crystal  space group  system  functional  remark  result  experiment
ordered Na₀.₅Li₀.₅NbO₃  R3  -1% biaxial strain in the (11-20) plane  DFT-PBEsol  -  strain-induced change in total energy 1.814 meV per atom; average in-plane stress (σxx + σyy)/2 (tensile > 0) -2.391 GPa  -
Sr₂AlNbO₆  P4/mmm  -  DFT-PBEsol  doubtful  reciprocal of the direction-averaged inverse hole effective mass 1.225 m0  -
15R-ZnS  R3m  +4.5% shear strain between [11-20] and [1-100]  DFT-PBE  -  reciprocal of the direction-averaged inverse hole effective mass 0.445 m0; strain-induced change in total energy 3.779 meV per atom; shear stress 1.281 GPa  unstrained ZnS (phase not stated): hole mass 0.58 m_e (300 K, zincblende and wurtzite not distinguished)
Sr₃ZrTi₂O₉  P4/mmm  -1% biaxial strain in the (110) plane  DFT-r2SCAN  -  theoretical minimum vertical band gap 2.534 eV  -
SnSrTi₂O₆  Fm3̄m  -  DFT-r2SCAN  doubtful  reciprocal of the direction-averaged inverse hole effective mass 0.705 m0  -
SrAl₂HfO₆  Imm2  on the lattice of BaAl2HfO6  DFT-PBEsol  -  mean nearest-neighbor separation 1.987 angstrom; Sr-site bond length averaged over the 12 nearest neighbours 2.724 angstrom  -
BaPbZr₂O₆  Pmm2  +1% biaxial strain in the (001) plane  PW91  -  volume 15 A^3/atom  -
1T-TiSe₂  P3̄m1  -  PBE+D3(BJ)  doubtful  bare c-axis plasma frequency ωp,c 2.094 eV  plasma energy 0.992 eV (single crystal, in the basal plane, 300 K, Drude-Lorentz fit to infrared reflectance)
TiTaNbC₃  P3̄m1  P-3m1 order with 33% unlike pairs  PET-OMat-S (machine-learned potential)  -  formation energy from the elements -0.7 eV/atom  -
ordered In₀.₄Ga₀.₂Al₀.₄Sb  Cm  -4.5% biaxial strain in the (001) plane, other dimensions held  DFT-r2SCAN  -  electron effective mass m* 0.16 m0  -
CuPt-ordered In₀.₅Ga₀.₅P  R3m  +2% biaxial strain in the (0001) plane, other dimensions held  LDA (VWN)  -  theoretical minimum vertical band gap 0.218 eV  unstrained In0.5Ga0.5P (CuPt-ordered, R3m): band gap 1.8 eV (298 K, spontaneously ordered sample, approximate value)
ordered GeS₀.₅Te₀.₅  Cm  -  GLLB-SC  -  reciprocal of the direction-averaged inverse hole effective mass 0.357 m0  -
rutile SnO₂  P4₂/mnm  -  DFT-PBE  -  mass density 6.612 g/cm^3; mean nearest-neighbor separation 2.092 angstrom; lattice constant a 4.832 angstrom; lattice parameter c 3.243 angstrom; shortest Sn–X distance (X any atom) 2.092 angstrom  density 7 g/cm³ (cassiterite, synthetic), a = 4.73, c = 3.18 Å (cassiterite)
K₂AgF₄  I4/mmm  +1.5% biaxial strain in the (110) plane  DFT-r2SCAN  -  strain along the (110) plane normal -1.971 %  -
ordered In₀.₅Ga₀.₅P₀.₅As₀.₅  P3m1  -2.4% biaxial strain in the (0001) plane, other dimensions held  DFT-PBEsol  -  mean nearest-neighbor separation 2.433 angstrom; distance from arsenic to the closest atom in its first coordination shell 2.423 angstrom; maximum distance from As to its first-shell neighbors 2.530 angstrom  -
AgLi₃H₈N₄  I4̄  +1.5% biaxial strain in the (001) plane  DFT-PBEsol  -  volume 8 A^3/atom  -